First-principles data

When Cs₂Se₃ (#36) is calculated with GGA-PBEsol, the lattice constant a is 7.742 Å, the lattice constant b is 11.56 Å, the lattice constant c is 8.037 Å, the density is 4.641 g/cm³ and the mean distance to the nearest neighbour is 2.851 Å. Experiment gives it a = 8.015, b = 11.406, c = 8.282 Å (diffraction, on the paper's own axes).
When rock-salt AsGa (#225) is calculated with r²SCAN, the volume is 18.9 Å³/atom. Experimentally, AsGa (F-43m) has a volume of 22.59 Å³/atom (diffraction).
We ran PBE+U on GdOs2B2 (Fddd) and found that its formation energy is -0.43 eV/atom.
When Fe2CoNiB2 (Pma2) is calculated with GGA-PBE (remark: doubtful: it includes the strain energy of another functional's geometry), the formation energy is -0.21 eV/atom.
When rock-salt ZrN (Fm-3m) (-1.5% biaxial strain in the (001) plane) is calculated with SCAN, the density of states within about 0.2 eV of the Fermi level is 0.314 states/eV per atom, the mean Fermi velocity is 10.61 10⁵ m/s, the energy relative to the unstrained cell is 10.48 meV/atom and the mean in-plane stress, positive in tension is -10.04 GPa.
We ran GGA-PBE on C₄Hf₅Mo (#164) (at 8 GPa) and found that its calculated band gap is 0.00 eV.
We ran GGA-PBE on a two-dimensional structure of Se₄SnZr (in-plane uniaxial ε = +1.2%, ⊥ shortest lattice translation) and found that its work function is 5.90 eV.
We ran GFN1-xTB (tight binding) on AsGa₂P (#156) and found that its volume is 23.2 Å³/atom.
When CuAu-type CuInSe₂ (+1% isotropic strain within the (001) plane) is calculated with rSCAN, the volume is 24.7 Å³/atom. Experimentally, unstrained CuInSe2 (I-42d) has a volume of 24.29 Å³/atom (diffraction).
We ran PBE0 on Al4P3As (I-42m) and found that its calculated band gap is 2.81 eV.
We ran GGA-PBE on CdTe₂Zn (#156) and found that its volume is 32.9 Å³/atom.
We ran r²SCAN on CdO₆Sn₂Zn (#146) and found that its volume is 12.2 Å³/atom.
We ran PBE0@PBE on hexagonal BN (initially P63/mmc) and found that its calculated smallest direct gap is 5.518 eV. Experimentally, BN (hexagonal (h-BN), P63/mmc) has a smallest direct gap of 6.4 eV (film, 300 K, photocurrent spectroscopy).
We ran GGA-PBEsol on Br₃Cl₃Cs₂Ti (#160) (at 1.5 GPa) and found that its static dielectric constant is 7.5.
We ran GGA-PBEsol on K2NiF4-type Ba₂O₄Sn (+1.5% isotropic strain within the (110) plane) (remark: without LO-TO splitting) and found that its highest zone-center phonon is 601 cm-1.
When Mo₈N₅ (#65) is calculated with GGA-PBE, the density is 9.206 g/cm³, the mean distance to the nearest neighbour is 2.122 Å, the lattice constant a is 5.977 Å, the lattice constant b is 8.461 Å, the lattice constant c is 5.975 Å and the mean distance from the Mo site to its first shell of neighbours is 2.140 Å.